Calculated properties

According to PBEsol, tetragonal LuAg2 (I4/mmm) has a volume per atom of 19.5 Å³ per atom.

At the revPBE+D3 level, Heusler Mn2VGa shows a spin moment per Mn atom of 1.34 μB and a spin moment per V atom of 0.70 μB. When it is measured, the ordered moment is -1.28 μB (for Mn, 295 K, neutron diffraction at room temperature) and the ordered moment is 0.71 μB (for V, 295 K, neutron diffraction at room temperature).

At the PBE0 level, orthorhombic LaNi12B6 (Cmc21) shows a Debye temperature T_D of 548 K.

According to BLYP, θ-Fe4Al13 has a total magnetic moment per atom of 0.00 μ_B/atom.

According to revPBE+D3, tetragonal ADA (I-42d) has a cell parameter a of 7.620 Å and a c-axis length of 7.761 Å. Experimentally, it has a = 7.699 Å (298 K).

At the revPBE level, monoclinic Zn2MoO4(TeO3) (P21) shows a ΔE_f of -1.44 eV atom⁻¹.

At the B3LYP level, rhombohedral thallium bismuth sulfide (R-3m) shows a theoretical smallest direct band-gap energy E_g,dir of 1.55 eV. Measurements on it find a band gap of 0.4 eV.

At the AM05 level, cubic iron monoaluminide (Pm-3m) shows a cell parameter a of 2.845 Å. In the lab, FeAl (Pm-3m) shows a = 2.91 Å (B2).

According to RPBE, monoclinic BaNd2Ti3O10 (P21/m) has a volume per atom of 13.8 Å³ per atom. In experiments on it, the volume is 12.99 Å³/atom (diffraction).

According to vdW-DF3-opt2, rhombohedral boron carbide has a bulk modulus B of 230 GPa. When it is measured, the bulk modulus is 254 GPa (rhombohedral, 298 K).

At the PBEsol level, hcp erbium metal shows a cell parameter a of 3.517 Å and a c-axis length of 5.452 Å. Measurements on Er (P63/mmc) find a = 3.559, c = 5.585 Å (hcp, 297 K).

According to HSE06, witherite (barium carbonate) has a volume per atom of 15.4 Å³ per atom. As measured, BaCO3 (Pnma) has a volume of 15.22 Å³/atom (diffraction).